{"compound": "Fe3Ni", "space_group": "Cmmm", "system": "(010) surface, 7.8 Å film", "method": "WC", "magnetic moment per atom [μB per atom]": 2.1}
{"compound": "YSi₂TaO₈", "space_group": "#82", "method": "LDA", "average volume per atom [Å³ per atom]": 10}
{"compound": "FeAl (iron monoaluminide)", "system": "(110) slab, ca. 8 Å thick, outermost aluminum exchanged for cobalt", "method": "RPBE", "density of electronic states g(E) within roughly 0.2 eV on either side of the Fermi level [states/eV per atom]": 1.304, "spin polarisation of the electronic states near the Fermi level [%]": -59.39, "maximum site-projected spin moment [μB]": 2.623}
{"compound": "Mn2Fe2Co", "space_group": "Cm", "method": "MACE-MPA-0 (machine-learned potential)", "remark": "without LO-TO splitting", "highest optical phonon frequency at Γ [1/cm]": 209}
{"compound": "Sn2SSe", "space_group": "Amm2", "method": "rev-vdW-DF2", "m_e* [m_e]": 0.19}
{"compound": "Ga₂Ni₃Sb₂", "space_group": "#12", "method": "MACE-MPA-0 (machine-learned potential)", "enthalpy of formation [eV per atom]": -0.2}
{"compound": "(100)-oriented CuAgAs₂S₂ surface", "space_group": "#31", "system": "5.8 Å thick", "method": "PET-OMAD-S (machine-learned potential)", "specific surface energy [J m⁻²]": 0.3}
{"compound": "orthorhombic ZnGeN2", "space_group": "Pna21", "system": "(100) surface, 8.2 Å film", "experimental value": "bulk ZnGeN2 (Pna21): band gap 3.4 eV (photoluminescence)", "method": "HSE06@PBE", "theoretical direct gap E_g,dir [eV]": 2.400}
{"compound": "Pd₆TeSe₅", "space_group": "#155", "method": "PBEsol", "enthalpy of formation [eV per atom]": -0.3}
{"compound": "SnSSe", "space_group": "#156", "system": "freestanding sheet, layer number N = 1", "method": "PBE+D3(BJ)", "remark": "doubtful", "electron affinity χ [eV]": 5.1}
{"compound": "CuCs₃O", "space_group": "#194", "system": "nitrogen substitutional on oxygen, 1 out of 6", "method": "WC", "maximum site-projected spin moment [μB]": 0.864}
{"compound": "TiSi (titanium monosilicide)", "system": "(010) slab, ca. 10 Å thick, outermost titanium exchanged for molybdenum", "method": "PBE", "E_vac − E_F [eV]": 4.2}
{"compound": "cubic molybdic anhydride", "experimental value": "MoO3 (orthorhombic, Pnma): density 4.69 g/cm³", "method": "PBE", "unit-cell edge length a [Å]": 3.817, "ρ_calc [g/cc]": 4.298, "average nearest-neighbor distance ⟨d_NN⟩ [Å]": 1.909, "Mo–neighbour distance averaged over the 6 closest atoms [Å]": 1.909}
{"compound": "CrMoW₂N₄", "space_group": "#164", "method": "WC", "remark": "doubtful", "density of electronic states g(E) within roughly 0.4 eV on either side of the Fermi level [states/eV per atom]": 0.501}
{"compound": "Ba3P4", "space_group": "Cc", "system": "neutral H interstitial, 28-atom cell, P-rich", "method": "LAK", "remark": "doubtful: it includes the strain energy of another functional's geometry", "ΔE_f [eV]": 0.8}
{"compound": "Pt3Zn3Ge2", "space_group": "Pm", "system": "Mg substituting for Zn (next to 5 Pt and 1 Zn), 1 in 12", "method": "r2SCAN", "density of electronic states g(E) within roughly 0.4 eV on either side of the Fermi level [states/eV per atom]": 0.304}
{"compound": "hexagonal GST-124", "system": "neutral antimony-on-tellurium antisite defect (next to 3 Ge and 3 Te), 28-atom supercell, elemental reference states", "method": "optB88-vdW", "ΔE_f [eV]": 0.4}
{"compound": "HfSnO₄", "space_group": "#65", "system": "silicon substitutional on hafnium, 1 out of 4", "method": "r2SCAN", "unit-cell edge length a [Å]": 6.662, "lattice parameter b [Å]": 6.725, "c-axis length [Å]": 3.135, "mean distance between the dopant and its 6 nearest neighbours [Å]": 1.854, "change in average atomic volume [%]": -4.821}
{"compound": "Mg3STe2", "space_group": "P3m1", "system": "(11-20) surface, 4.4 Å film", "method": "r2SCAN", "electron affinity χ [eV]": 2.8}
{"compound": "Co2B", "space_group": "I4/mcm", "experimental value": "ordered moment 0.8 μB (tetragonal CuAl2-type, for Co)", "method": "LDA", "density of electronic states g(E) within roughly 0.2 eV on either side of the Fermi level [states/eV per atom]": 1.059, "spin polarisation of the electronic states near the Fermi level [%]": -52.29, "maximum site-projected spin moment [μB]": 1.040}
{"compound": "(100)-oriented NbTaN₂ surface", "space_group": "#44", "system": "5.9 Å thick", "method": "PBE", "density of electronic states g(E) within roughly 0.2 eV on either side of the Fermi level [states/eV per atom]": 0.636}
{"compound": "ZnHgSSe", "space_group": "#160", "method": "PBE", "unit-cell edge length a [Å]": 4.143, "c-axis length [Å]": 20.30}
{"compound": "MnP-type platinum monosilicide", "experimental value": "volume 14.79 Å³/atom (diffraction)", "method": "CHGNet 0.3.0 (machine-learned potential)", "average volume per atom [Å³ per atom]": 16}
{"compound": "NbAlTe₄", "space_group": "#10", "system": "freestanding sheet, layer number N = 1", "method": "LDA", "remark": "doubtful: it includes the strain energy of another functional's geometry", "enthalpy of formation [eV per atom]": -0.2}
{"compound": "InSc₅N₆", "space_group": "#12", "method": "RPBE", "directionally averaged hole effective mass (harmonic mean) [m_e]": 0.478}
{"compound": "pyrite-type CdS₂", "system": "chlorine substitutional on sulfur, doped with 12.5% chlorine", "method": "PBE0", "theoretical width of the largest electronic gap close to E_F [eV]": 1.571, "theoretical occupied-unoccupied gap [eV]": 1.187, "total spin moment m_s of the cell [μB]": 1, "maximum site-projected spin moment [μB]": 0.539}
{"compound": "AlGa₂P₂As", "space_group": "#156", "system": "neutral phosphorus-on-aluminum antisite defect, 24-atom supercell, elemental reference states", "method": "r2SCAN", "remark": "doubtful", "ΔE_f [eV]": 3.2}
{"compound": "RbCsH₄P₂O₈", "space_group": "#6", "method": "PBE", "average volume per atom [Å³ per atom]": 15}
{"compound": "TiSi₃C₄", "space_group": "#156", "method": "GLLB-SC", "remark": "doubtful", "directionally averaged hole effective mass (harmonic mean) [m_e]": 0.895}
{"compound": "(100)-oriented SnMg₂SiN₄ surface", "space_group": "#82", "system": "11.8 Å thick", "method": "PBE", "average nearest-neighbor distance ⟨d_NN⟩ [Å]": 1.878, "film thickness measured between the outermost atomic centers [Å]": 11.11, "minimum nearest-neighbour distance [Å]": 1.726}
{"compound": "GaInSSe", "space_group": "#160", "system": "freestanding sheet, layer number N = 1", "method": "HSE06@PBE", "VBM depth below vacuum [eV]": 6.3}
{"compound": "AlGaSc₂O₆", "space_group": "#8", "method": "r2SCAN", "unit-cell edge length a [Å]": 11.79, "lattice parameter b [Å]": 3.055, "c-axis length [Å]": 6.364}